{"compound": "Ba2AuCuAs2(11-20) slab", "space_group": "P-6m2", "system": "film 8.8 angstroms in thickness", "method": "SG4", "remark": "doubtful: it includes the strain energy of another functional's geometry", "surface energy per unit area [J m⁻²]": 0.71}
{"compound": "La8Ge5Sb", "space_group": "I-4", "system": "neutral native La interstitial (La_i), periodic cell with 28 atoms", "method": "hybrid DFT (HSE06)", "density of states within about 0.4 eV of the Fermi energy [states/eV per atom]": 0.550}
{"compound": "MgLaPd2Zn(100) slab", "space_group": "I-4m2", "system": "film 8.0 angstroms in thickness", "method": "DFT (r2SCAN)", "remark": "doubtful", "density of states within about 0.2 eV of the Fermi energy [states/eV per atom]": 0.504}
{"compound": "CsY2F7", "space_group": "Cmmm", "system": "neutral F vacancy (site 3 of 3), 40-atom cell", "method": "r2SCANh", "theoretical largest gap near E_F [eV]": 6.251, "theoretical energy gap between occupied and unoccupied states [eV]": 1.792, "total spin moment m_s of the cell [μ_B]": 1, "max. atomic spin moment m_s [μ_B]": 0.064}
{"compound": "Al6As5Sb", "space_group": "P-4m2", "system": "Ge at the As position (GeAs) (site 3 of 3), substitution level 1/20", "method": "DFT (LDA)", "remark": "doubtful: it includes the strain energy of another functional's geometry", "substitution energy [eV]": 1.83}
{"compound": "PtAu(110) slab", "space_group": "P4/nmm", "system": "film 7.9 angstroms in thickness", "method": "PET-OMat-S (machine-learned potential)", "surface energy per unit area [J m⁻²]": 1.38}
{"compound": "In2VO5(001) slab", "space_group": "Cmcm", "system": "film 15.4 angstroms in thickness", "method": "DFT-PBEsol", "vacuum work function [eV]": 5.14}
{"compound": "AuCu2InSn4", "space_group": "P-3m1", "method": "DFT (r2SCAN)", "density of states within about 0.2 eV of the Fermi energy [states/eV per atom]": 0.413}
{"compound": "Hf6PdIn2", "space_group": "P-62m", "system": "neutral In antisite on the Hf site (InHf) (13-fold site), 27-atom supercell, elemental reference states", "method": "PET-OMat-S (machine-learned potential)", "formation enthalpy [eV]": 0.27}
{"compound": "Pd3PtGe2(001) slab", "space_group": "C2/c", "system": "film 3.8 angstroms in thickness", "method": "SevenNet-0 (machine-learned potential)", "surface energy per unit area [J m⁻²]": 1.06}
{"compound": "ordered GaAs0.5Sb0.5", "space_group": "P1", "system": "Ge at the Sb position (GeSb) (site 3 of 4), substitution level 1/8", "measured": "undoped GaAs0.5Sb0.5 (alloy, F-43m): band gap 0.81 eV", "method": "hybrid DFT (HSE06)", "theoretical largest gap near E_F [eV]": 0.638, "theoretical energy gap between occupied and unoccupied states [eV]": 0.000}
{"compound": "RbAuCl4", "space_group": "C2/c", "system": "Se substituting for Cl (4-fold site), 1 in 24", "measured": "undoped RbAuCl4 (layered ABX4 type, monoclinic, C2/c): optical gap 2.37 eV (powder absorption spectroscopy)", "method": "TM", "theoretical largest gap near E_F [eV]": 0.788, "theoretical energy gap between occupied and unoccupied states [eV]": 0.788}
{"compound": "CsNiBr3", "space_group": "P63/mmc", "system": "neutral Br vacancy, 30-atom cell, from the pure elements", "method": "hybrid DFT (HSE06)", "remark": "doubtful: it includes the strain energy of another functional's geometry", "formation enthalpy [eV]": 2.29}
{"compound": "WRh2Co", "space_group": "Amm2", "method": "PBEsol+DMFT", "largest long-lived d-shell local moment in the paramagnetic state [μ_B]": 0.358, "instantaneous d-shell moment (maximum over sites) [μ_B]": 1.515}
{"compound": "Ti3In3Al2(10-10) slab", "space_group": "P-62m", "system": "film 19.2 angstroms in thickness", "method": "HSE12s", "density of states within about 0.2 eV of the Fermi energy [states/eV per atom]": 0.388}
{"compound": "La2Rh3AuSb4", "space_group": "P-4m2", "system": "neutral Au antisite on the Sb site (AuSb) (site 3 of 3), 30-atom supercell, elemental reference states", "method": "PET-OMat-S (machine-learned potential)", "formation enthalpy [eV]": 1.35}
{"compound": "YV2Al4(101) slab", "space_group": "I4/mmm", "system": "film 12.3 angstroms in thickness", "method": "SOGGA", "vacuum work function [eV]": 4.54}
{"compound": "CuAgAl2STe3", "space_group": "P1", "method": "DFT (r2SCAN)", "average electron effective mass [m_e]": 0.18}
{"compound": "Pb6S5Se", "space_group": "P-3m1", "system": "N at the S position (NS) (site 2 of 3), substitution level 1/15", "method": "DD-PBE0", "theoretical largest gap near E_F [eV]": 0.405}
{"compound": "VCu3O6", "space_group": "Cmc21", "method": "DFT-PBEsol", "bulk modulus [GPa]": 50}
{"compound": "Ca4HfNb3N8", "space_group": "R-3m", "system": "O substituting for N (next to 3 Ca and 3 Nb), 12.5% O", "method": "hybrid DFT (HSE06)", "density of states within about 0.4 eV of the Fermi energy [states/eV per atom]": 0.265}
{"compound": "NaPt3O4", "space_group": "Pm-3n", "method": "r2SCAN+D3(BJ)-ATM", "density of states within about 0.4 eV of the Fermi energy [states/eV per atom]": 0.174}
{"compound": "MgCu4In", "space_group": "F-43m", "system": "Ag at the Cu position (AgCu), substitution level 1/16", "method": "HSEsol", "density of states within about 0.4 eV of the Fermi energy [states/eV per atom]": 0.329}
{"compound": "PtSTe", "space_group": "Pm", "system": "Se substituting for S (site 3 of 4), 1 in 16", "method": "r2SCAN+D3(BJ)+SOC", "density of states within about 0.4 eV of the Fermi energy [states/eV per atom]": 0.325}